tetragonal ordered In₀.₆Al₀.₄P(100) surface (#119), 4.0 Å thin film / PBEsol / ionization potential 5.44 eV
Hf4CN3 (Pm-3m) / PBE / volume 12.0 Å³/atom
YBr (P-3m1) / PET-OMat-S (machine-learned potential) (remark: doubtful: it includes the strain energy of another functional's geometry) / formation energy -1.31 eV/atom
rhombohedral CsAsF₆ (#148) / r2SCAN (remark: doubtful) / lattice constant a 7.656 Å [experiment: a = 7.723 Å (single crystal, single-crystal X-ray diffraction)]
alumotantite (AlTaO₄), (010) face, 5.6 Å thin film / PBE0@PBE / electron affinity 2.09 eV
rhombohedral ordered InTe₀.₅Se₀.₅ (#160), nanosheet, 1L / r²SCAN+D3(BJ) / mean distance to the nearest neighbour 2.742 Å / height between the outermost atoms 5.434 Å / lattice constant a 4.167 Å
monoclinic HfPtS₂Se₂ (#6), nanosheet, 1L / r²SCAN+D3(BJ) / formation energy -0.94 eV/atom
body-centered cubic Ta(001) surface, 8.3 Å thin film / PBE / computed band gap 0.00 eV [experiment: bulk Ta (Im-3m): band gap 0 eV (a metal, no gap)]
monoclinic AlAsN₂O(010) surface (#9), 5.8 Å thin film / SevenNet-0 (machine-learned potential) / surface energy 1.45 J/m2
alpha-TeO₂(001) surface, 9.3 Å thin film / PBE+D3 / electron affinity 2.74 eV
trigonal SrCdAlSi₂ (#156) / PET-OMat-S (machine-learned potential) (remark: without LO-TO splitting) / highest zone-center phonon 300 cm-1
monoclinic ordered W₀.₅Mo₀.₅Si₂(100) surface (#12), 3.9 Å thin film / revPBE / computed band gap 0.00 eV